Task: estimate the r2SCAN result for Ir7Sn4B3 (P6_3/m, no. 176).
Answer: L* (CIELAB colour) 74, CIELAB red-green coordinate a* 0.00, CIE 1976 b* coordinate 4 and CIELAB chroma 4

Q: What does r2SCAN give for Ca3Pd2Zn9 (Immm)?
A: The EFG Vzz (Pd) is 4.89 ×10²¹ V/m², the quadrupole asymmetry parameter for palladium is 0.36, the Pd quadrupolar coupling magnitude is 78.0 MHz and the highest zero-field quadrupole resonance frequency of the Pd nuclei is 22.9 MHz.

Task: estimate the r2SCAN result for ZrFeAl4 (Pmma, no. 51).
Answer: average Bader charge of Zr 1.28 e, average Bader charge of Fe -4.47 e and average Bader charge of Al 0.80 e

Q: What does r2SCAN+rVV10 give for zirconium(IV) chloride (Pca2_1, no. 29)?
A: The average volume per atom is 27 Å3/atom.
Experimentally, ZrCl4 (P2/c) has a volume of 27.82 Å³/atom (diffraction).

Task: estimate the r2SCAN+rVV10 result for C10H11FINO2 (P-1, no. 2).
Answer: elastic tensor component C24 -0.8 GPa, elastic tensor component C25 -1.8 GPa, elastic tensor component C26 0.7 GPa, elastic tensor component C34 -4.6 GPa, elastic tensor component C35 4.8 GPa and elastic tensor component C36 -5.9 GPa

Task: estimate the r2SCAN result for Ca2IrSi (Amm2).
Answer: EFG Vzz (Si) 3.29 ×10²¹ V/m² and quadrupole asymmetry parameter for silicon 0.82

Q: What does r2SCAN give for SrCaLa2Co (P4/mmm)?
A: The EFG Vzz (Co) is -8.60 ×10²¹ V/m², the quadrupole asymmetry parameter for cobalt is 0.00, the Co quadrupolar coupling magnitude is 87.4 MHz and the highest zero-field quadrupole resonance frequency of the Co nuclei is 18.7 MHz.

Q: What does r2SCAN give for K2RuF5 (C2/m, no. 12)?
A: The average volume per atom is 15 Å3/atom.

Task: estimate the r2SCAN result for Cr3Ga (Pm-3n, no. 223).
Answer: shortest Cr–Cr distance 2.43 Å and Cr–Ga nearest-neighbor distance 2.72 Å

Q: What does r2SCAN+rVV10 give for KNaThCl6 (P-31c, no. 163)?
A: The m* of holes parallel to the (001) plane is 30 mₑ and the effective mass of holes in the c direction is 8.1 mₑ.

Task: estimate the r2SCAN result for La5Pd2Ge (I4/mcm, no. 140).
Answer: mean atoms-in-molecules (AIM) basin volume for La 26.3 Å3, mean atoms-in-molecules (AIM) basin volume for Pd 29.2 Å3 and mean atoms-in-molecules (AIM) basin volume for Ge 36.0 Å3

Q: What does r2SCAN give for Sc3Zr3TaN8 (R-3m, no. 166)?
A: The average Bader charge of Sc is 1.85 e, the average Bader charge of Zr is 2.20 e, the average Bader charge of Ta is 2.51 e and the average Bader charge of N is -1.83 e.

Task: estimate the r2SCAN+U result for MoSbO5 (P2_1/c, no. 14).
Answer: maximum spin moment within an atomic sphere 0.50 Bohr magnetons and energy change from the most favourable altermagnetic order to the most favourable competing order -4.1 meV per magnetic atom

Task: estimate the r2SCAN+rVV10 result for C20H22F4I2N4O2 (P-1).
Answer: EFG Vzz (O) -14.7 ×10²¹ V/m², quadrupole asymmetry parameter for oxygen 0.38, O quadrupolar coupling magnitude 9.13 MHz, highest zero-field quadrupole resonance frequency of the O nuclei 2.66 MHz, EFG Vzz (I) 121 ×10²¹ V/m² and quadrupole asymmetry parameter for iodine 0.01

Task: estimate the r2SCAN result for Pt2TiAl (I4/mmm, no. 139).
Answer: 400–700 nm absorption cross section per volume of a sphere in water in the small-particle limit 12 μm²/μm³ and 700–1350 nm absorption cross section per volume of a sphere in water in the small-particle limit 5.6 μm²/μm³

Q: What does r2SCAN give for MgTi2CrIr2Al2 (P-4m2)?
A: The elastic tensor component C11 is 333 GPa, the elastic tensor component C12 is 62.1 GPa, the elastic tensor component C13 is 136 GPa, the elastic tensor component C33 is 248 GPa, the elastic tensor component C44 is 134 GPa and the elastic tensor component C66 is 65.2 GPa.

Task: estimate the r2SCAN+rVV10 result for Na2CaUTe4 (P2/m, no. 10).
Answer: magnetisation μ0M 0.091 T and spin polarization of the density of states at the Fermi level 100 %

Q: What does r2SCAN give for RuRh2Pt6 (C2/m, no. 12)?
A: The worst-axis resistivity scaling figure of merit ρ0 × λ is 9.46 ×10⁻¹⁶ Ω m².

Q: What does r2SCAN give for Sc2CuSi (P2_1/m, no. 11)?
A: The Cu–Si nearest-neighbor distance is 2.45 Å and the Sc–Cu nearest-neighbor distance is 2.74 Å.

Task: estimate the r2SCAN result for KNaBi2Ti4O12 (Amm2).
Answer: energy spacing of the two uppermost valence bands 0.11 eV

Task: estimate the HSE06 result for CuGa5S8 (C2, no. 5).
Answer: calculated bandgap energy 2.1 eV
In the lab, CuGa5S8 (amorphous) shows a band gap of 2.0 eV (film, spray-pyrolysed).

Q: What does r2SCAN give for zinc(II) selenide (R3m, no. 160)?
A: The formation energy from the elements is -0.8 eV atom⁻¹.
In experiments on ZnSe (F-43m), the formation enthalpy is -39.9 kcal/mol.

Q: What does r2SCAN give for LaMg8Zn4 (I4/mmm)?
A: The average Bader charge of La is 1.01 e and the average Bader charge of Zn is -2.41 e.

Task: estimate the r2SCAN result for SrAuGa2Sn (Imm2, no. 44).
Answer: N(EF) with SOC 0.30 per eV per atom